1. Hf3SiN4 (Pm-3m): GGA-PBE average DOS within approximately ±0.2 eV of the Fermi level 0.275 states/eV per atom
2. face-centered cubic Ir, +1.5% biaxial strain in the (001) plane: DFT-LDA average DOS within approximately ±0.2 eV of the Fermi level 0.922 states/eV per atom, mean Fermi speed 7.824 10⁵ m/s, unscreened plasma energy averaged over polarisation directions 10.65 eV, basal-plane Drude plasma energy ħω_p 10.71 eV, c-axis Drude plasma frequency 10.55 eV, ρ0λ averaged over transport directions 3.673 10⁻¹⁶ Ω m²; vs observed: Ir (Fm-3m): product of resistivity and mean free path 3.8 10⁻¹⁶ Ω m² (film, 295 K, by Fuchs' model, Fuchs-Sondheimer fit of resistivity against thickness)
3. InPd (P-6m2): GGA-PBEsol average DOS within approximately ±0.2 eV of the Fermi level 0.439 states/eV per atom, mean Fermi speed 7.537 10⁵ m/s, unscreened plasma energy averaged over polarisation directions 6.952 eV, basal-plane Drude plasma energy ħω_p 6.230 eV, c-axis Drude plasma frequency 8.208 eV, ρ0λ averaged over transport directions 9.438 10⁻¹⁶ Ω m²
4. rock-salt TiN, +2.4% uniaxial strain along [001]: r2SCAN meta-GGA average DOS within approximately ±0.2 eV of the Fermi level 0.417 states/eV per atom, mean Fermi speed 7.134 10⁵ m/s, unscreened plasma energy averaged over polarisation directions 7.767 eV, basal-plane Drude plasma energy ħω_p 7.850 eV, c-axis Drude plasma frequency 7.599 eV, ρ0λ averaged over transport directions 6.028 10⁻¹⁶ Ω m²; vs observed: unstrained TiN (Fm-3m): plasma energy 7 eV
5. B2 ZnAu (Pm-3m): DFT-LDA average DOS within approximately ±0.2 eV of the Fermi level 0.227 states/eV per atom, mean Fermi speed 15.37 10⁵ m/s
6. L12 TaRh3 (Pm-3m): GGA-PBEsol average DOS within approximately ±0.2 eV of the Fermi level 0.518 states/eV per atom, mean Fermi speed 5.381 10⁵ m/s, G_Hill 171.7 GPa, Hill Young's modulus EH 431.2 GPa, elastic modulus C11 463.8 GPa, elastic modulus C12 209.7 GPa
7. Ta3TiC2 (P3m1): DFT-LDA average DOS within approximately ±0.2 eV of the Fermi level 0.605 states/eV per atom
8. InBAs2 (R3m): GGA-PBEsol average DOS within approximately ±0.2 eV of the Fermi level 0.132 states/eV per atom
9. NiAs-type IrSn (P63/mmc), +0.8% biaxial strain in the (0001) plane: GGA-PBEsol average DOS within approximately ±0.2 eV of the Fermi level 0.415 states/eV per atom, mean Fermi speed 7.569 10⁵ m/s, unscreened plasma energy averaged over polarisation directions 6.267 eV, basal-plane Drude plasma energy ħω_p 6.771 eV, c-axis Drude plasma frequency 5.111 eV, ρ0λ averaged over transport directions 10.93 10⁻¹⁶ Ω m²
10. NbAl (I41/amd): RPBE average DOS within approximately ±0.2 eV of the Fermi level 0.585 states/eV per atom, mean Fermi speed 4.243 10⁵ m/s
11. WNi (Pm-3m): optB88-vdW average DOS within approximately ±0.2 eV of the Fermi level 1.301 states/eV per atom, mean Fermi speed 3.306 10⁵ m/s, unscreened plasma energy averaged over polarisation directions 6.366 eV, ρ0λ averaged over transport directions 5.464 10⁻¹⁶ Ω m²
12. AlB2-type HfB2 (P6/mmm), -1.6% uniaxial strain along [0001]: GGA-PBE average DOS within approximately ±0.2 eV of the Fermi level 0.105 states/eV per atom, E(ε) − E(0) 3.484 meV per atom, stress along the uniaxial loading direction (positive for tension) -6.731 GPa
13. BaGe (Cmcm), on the lattice of BaSi: GGA-PBEsol average DOS within approximately ±0.2 eV of the Fermi level 0.371 states/eV per atom
14. MoV2 (Fd-3m): GGA-PBEsol average DOS within approximately ±0.2 eV of the Fermi level 0.620 states/eV per atom, G_Hill 81.02 GPa, Hill Young's modulus EH 217.5 GPa, elastic modulus C11 343.7 GPa, elastic modulus C12 172.4 GPa, elastic modulus C44 78.07 GPa
15. Mo3NbN4 (P4/mmm), on the lattice of Ti3NbN4: PW91 average DOS within approximately ±0.2 eV of the Fermi level 0.641 states/eV per atom
16. BaSi (Cmcm): GGA-PBEsol average DOS within approximately ±0.2 eV of the Fermi level 0.343 states/eV per atom, G_Hill 19.02 GPa, Hill Young's modulus EH 48.57 GPa, polycrystalline Poisson's ratio ν (Hill average) 0.277, isotropic aggregate VP 3.677 km s⁻¹, S-wave velocity of the polycrystalline material 2.043 km s⁻¹
17. LiPt (P-6m2): GGA-PBEsol average DOS within approximately ±0.2 eV of the Fermi level 0.297 states/eV per atom, mean Fermi speed 8.647 10⁵ m/s, G_Hill 57.53 GPa, Hill Young's modulus EH 150.3 GPa, elastic modulus C11 308.1 GPa, elastic modulus C12 132.2 GPa
18. AlB2-type TaB2 (P6/mmm): TPSS average DOS within approximately ±0.2 eV of the Fermi level 0.342 states/eV per atom, mean Fermi speed 8.718 10⁵ m/s
19. NaTl-type LiZn (Fd-3m), +3.6% shear strain between [001] and [110]: GGA-PBEsol average DOS within approximately ±0.2 eV of the Fermi level 0.305 states/eV per atom, mean Fermi speed 10.10 10⁵ m/s, unscreened plasma energy averaged over polarisation directions 7.965 eV, ρ0λ averaged over transport directions 8.291 10⁻¹⁶ Ω m², E(ε) − E(0) 2.753 meV per atom, shearing stress (τ) 1.859 GPa
20. HfAu2Al (Fm-3m): GGA-PBEsol average DOS within approximately ±0.2 eV of the Fermi level 0.307 states/eV per atom, G_Hill 25.49 GPa, Hill Young's modulus EH 72.63 GPa, elastic modulus C11 175.4 GPa, elastic modulus C12 152.6 GPa, elastic modulus C44 43.28 GPa
21. TaC (P-62m): GGA-PBEsol average DOS within approximately ±0.2 eV of the Fermi level 0.588 states/eV per atom, unscreened plasma energy averaged over polarisation directions 3.023 eV, basal-plane Drude plasma energy ħω_p 2.887 eV, c-axis Drude plasma frequency 3.277 eV, ρ0λ averaged over transport directions 14.47 10⁻¹⁶ Ω m², resistivity–mean free path product in the basal plane 17.18 10⁻¹⁶ Ω m²; vs observed: TaC (Fm-3m): plasma energy 7.9 eV (fit to optical phase data)
22. antiperovskite La3InN (Pm-3m): TPSS average DOS within approximately ±0.2 eV of the Fermi level 0.522 states/eV per atom
23. kotulskite (PdTe), -3.6% uniaxial strain along [0001]: GGA-PBEsol average DOS within approximately ±0.2 eV of the Fermi level 0.506 states/eV per atom, mean Fermi speed 6.170 10⁵ m/s, unscreened plasma energy averaged over polarisation directions 6.354 eV, basal-plane Drude plasma energy ħω_p 5.878 eV, c-axis Drude plasma frequency 7.213 eV, ρ0λ averaged over transport directions 9.078 10⁻¹⁶ Ω m²
24. α-NiS: r2SCAN meta-GGA average DOS within approximately ±0.2 eV of the Fermi level 0.633 states/eV per atom, mean Fermi speed 3.544 10⁵ m/s, unscreened plasma energy averaged over polarisation directions 4.473 eV, basal-plane Drude plasma energy ħω_p 3.808 eV, c-axis Drude plasma frequency 5.570 eV, ρ0λ averaged over transport directions 11.33 10⁻¹⁶ Ω m²